First-principles data

Ni4EuBaP4 in C2/m, -1.2% equibiaxial strain in (100) | PBEsol | lattice constant a 11.88 Å | lattice constant b 3.816 Å | lattice constant c 7.653 Å | density 6.544 g/cm³ | mean distance to the nearest neighbour 2.394 Å | shortest distance from P to its first shell of neighbours 2.190 Å
cubic SrHfO3 in Pm-3m, at 3 GPa | PBE | lattice constant a 4.114 Å | density 7.490 g/cm³ | mean distance to the nearest neighbour 2.228 Å | shortest distance from Hf to its first shell of neighbours 2.057 Å | longest distance from Hf to its first shell of neighbours 2.057 Å | change in volume -1.754 % [experimental value: SrHfO3 (E2_1 (perovskite type), Pm-3m) at ambient pressure: a = 4.08 Å (listed as cubic, diffraction); SrHfO3 (perovskite) at ambient pressure: density = 7.74 g/cm³ (from unit-cell volume)]
NiGd2AsP in P63/mmc | PBE+U | lattice constant a 4.081 Å | lattice constant c 14.41 Å
AlGaNP in R3m, under an applied pressure of 8 GPa | PBE | lattice constant a 3.457 Å | lattice constant c 17.25 Å | density 3.953 g/cm³ | mean distance to the nearest neighbour 2.012 Å | shortest distance from Ga to its first shell of neighbours 2.075 Å | longest distance from Ga to its first shell of neighbours 2.301 Å
CuPt-ordered In2PAs in R3m, +2% biaxial strain in the (0001) plane | PBEsol | lattice constant a 4.307 Å | lattice constant c 20.45 Å | density 5.088 g/cm³ | mean distance to the nearest neighbour 2.583 Å | shortest distance from In to its first shell of neighbours 2.550 Å | longest distance from In to its first shell of neighbours 2.634 Å
VTiI6 in P-31m | PBE+D3(BJ) | lattice constant a 6.966 Å | lattice constant c 6.472 Å | density 5.252 g/cm³ | mean distance to the nearest neighbour 2.755 Å | shortest distance from I to its first shell of neighbours 2.754 Å | longest distance from I to its first shell of neighbours 2.756 Å
SbVS4 in P-6m2, FM state | PBE+D3(BJ) | lattice constant a 3.346 Å | lattice constant c 11.93 Å | density 4.319 g/cm³ | mean distance to the nearest neighbour 2.507 Å
Ni2MnScP2 in Pmn21, +3% equibiaxial strain in (001) | PBEsol | lattice constant a 3.721 Å | lattice constant b 6.176 Å | lattice constant c 6.748 Å | density 5.981 g/cm³ | mean distance to the nearest neighbour 2.350 Å | shortest distance from Sc to its first shell of neighbours 2.552 Å
CoAu2InSn in P3m1 | PBE | lattice constant a 4.501 Å | lattice constant c 5.972 Å | density 10.88 g/cm³ | mean distance to the nearest neighbour 2.753 Å
Cu2NF in P-4m2 | PBE | lattice constant a 2.941 Å | lattice constant c 5.603 Å | density 5.486 g/cm³ | mean distance to the nearest neighbour 1.961 Å | shortest distance from N to its first shell of neighbours 1.885 Å | longest distance from N to its first shell of neighbours 1.885 Å
Sn5SiGe6 in P3m1, +3% equibiaxial strain in (11-20) | PBEsol | lattice constant a 4.301 Å | lattice constant c 21.81 Å | density 5.153 g/cm³ | mean distance to the nearest neighbour 2.591 Å | shortest distance from Si to its first shell of neighbours 2.544 Å | longest distance from Si to its first shell of neighbours 2.645 Å
Ni3Ru3WTi in Pmm2 | PBE | lattice constant a 3.693 Å | lattice constant b 3.757 Å | lattice constant c 7.583 Å | density 11.22 g/cm³ | mean distance to the nearest neighbour 2.618 Å
Al4TeSeS2 in P3m1, -0.75% uniaxial strain parallel to [1-100] | PBE+D3(BJ) | lattice constant a 3.705 Å | lattice constant c 16.17 Å | density 3.255 g/cm³ | mean distance to the nearest neighbour 2.434 Å | shortest distance from S to its first shell of neighbours 2.357 Å | longest distance from S to its first shell of neighbours 2.365 Å
AgHgBrI in P3m1, under an applied pressure of 1.5 GPa | PBE+D3(BJ) | lattice constant a 4.059 Å | lattice constant c 23.39 Å | density 7.691 g/cm³ | mean distance to the nearest neighbour 2.868 Å | shortest distance from Hg to its first shell of neighbours 2.874 Å | longest distance from Hg to its first shell of neighbours 3.441 Å
Ni2Ge in P63/mmc, under an applied pressure of 20 GPa | PBE | lattice constant a 3.922 Å | lattice constant c 4.910 Å | density 9.650 g/cm³ | mean distance to the nearest neighbour 2.328 Å | shortest distance from Ge to its first shell of neighbours 2.264 Å | longest distance from Ge to its first shell of neighbours 2.575 Å [experimental value: Ni2Ge (NiAs type, P63/mmc) at ambient pressure: a = 3.96 Å]
CuYS2O8 in Amm2 | LDA | lattice constant a 6.001 Å | lattice constant b 6.837 Å | lattice constant c 7.306 Å | density 3.818 g/cm³ | mean distance to the nearest neighbour 1.561 Å
ZrLi7O6 in R3 | PBEsol | lattice constant a 5.589 Å | lattice constant c 14.95 Å | density 2.905 g/cm³ | mean distance to the nearest neighbour 1.924 Å
Ga2TeS in R-3m | r²SCAN | lattice constant a 3.940 Å | lattice constant c 19.13 Å | density 5.793 g/cm³ | mean distance to the nearest neighbour 2.735 Å | shortest distance from S to its first shell of neighbours 2.690 Å | longest distance from S to its first shell of neighbours 2.690 Å
FeSc5Sb9 in P4/n | PBE | lattice constant a 8.964 Å | lattice constant c 8.934 Å
GaIn3O6 in R3 | PBEsol | lattice constant a 5.391 Å | lattice constant c 14.22 Å | density 7.101 g/cm³ | mean distance to the nearest neighbour 2.048 Å
KBBF (Be2KBO3F2) | PBE | lattice constant a 4.459 Å | lattice constant c 19.49 Å | density 2.285 g/cm³ | mean distance to the nearest neighbour 1.612 Å [experimental value: a = 4.427, c = 18.744 Å (diffraction), density = 2.4 g/cm³ (single crystal)]
LaKO2 in R-3m, +3.6% equibiaxial strain in (10-10) | LDA | lattice constant a 3.641 Å | lattice constant c 18.79 Å | density 4.722 g/cm³ | mean distance to the nearest neighbour 2.507 Å | shortest distance from K to its first shell of neighbours 2.814 Å | longest distance from K to its first shell of neighbours 2.921 Å [experimental value: unstrained LaKO2 (α-NaFeO2 type, R-3m): a = 3.7, c = 18.71 Å (X-ray powder diffraction), density = 4.68 g/cm³ (powder, directly measured, not X-ray density)]
Ga2InYN4 in Pmmm, under an applied pressure of 5 GPa | PBEsol | lattice constant a 3.200 Å | lattice constant b 4.551 Å | lattice constant c 6.298 Å | density 7.227 g/cm³ | mean distance to the nearest neighbour 2.235 Å | shortest distance from Y to its first shell of neighbours 2.275 Å
ZrTa2HfSi4 in Pmm2 | r²SCAN | lattice constant a 3.040 Å | lattice constant b 8.506 Å | lattice constant c 5.223 Å | density 9.148 g/cm³ | mean distance to the nearest neighbour 2.719 Å | shortest distance from Hf to its first shell of neighbours 2.804 Å
Ga2InLuO6 in P-3m1 | PBEsol | lattice constant a 3.372 Å | lattice constant c 11.82 Å | density 7.491 g/cm³ | mean distance to the nearest neighbour 1.988 Å | shortest distance from Lu to its first shell of neighbours 2.193 Å | longest distance from Lu to its first shell of neighbours 2.193 Å
ZrHfCs4I12 in R-3m, -1% equibiaxial strain in (10-10) | PBEsol | lattice constant a 8.183 Å | lattice constant c 39.49 Å | density 5.101 g/cm³ | mean distance to the nearest neighbour 3.101 Å | shortest distance from I to its first shell of neighbours 2.824 Å | longest distance from I to its first shell of neighbours 2.848 Å
Ga16Os7Eu6 in Fm-3m | PBE+U | lattice constant a 12.91 Å
Sn4S7Se in Cm, +1% uniaxial strain along [001] | PBE+D3(BJ) | lattice constant a 13.30 Å | lattice constant b 3.682 Å | lattice constant c 12.90 Å | density 4.676 g/cm³ | mean distance to the nearest neighbour 2.594 Å | shortest distance from Se to its first shell of neighbours 2.694 Å
TaPbO3 in Pm-3m, under an applied pressure of 20 GPa | r²SCAN | lattice constant a 3.945 Å | density 11.79 g/cm³ | mean distance to the nearest neighbour 2.136 Å | mean distance from the Ta site to its 6 nearest neighbours 1.973 Å
Ta3CaPb2O9 in P4/mmm, +0.5% equibiaxial strain in (001) | PBEsol | lattice constant a 4.043 Å | lattice constant c 12.04 Å | density 9.627 g/cm³ | mean distance to the nearest neighbour 2.166 Å | shortest distance from O to its first shell of neighbours 1.968 Å | longest distance from O to its first shell of neighbours 2.036 Å
NiK2As2 in Cmcm | PBE | lattice constant a 6.636 Å | lattice constant b 14.06 Å | lattice constant c 5.793 Å [experimental value: a = 6.606, b = 13.867, c = 5.745 Å (diffraction, on the paper's own axes)]
PtNa2 in P63/mmc | PBE | lattice constant a 4.940 Å | lattice constant c 6.134 Å | density 6.176 g/cm³ | mean distance to the nearest neighbour 2.924 Å | shortest distance from Pt to its first shell of neighbours 2.852 Å | longest distance from Pt to its first shell of neighbours 3.238 Å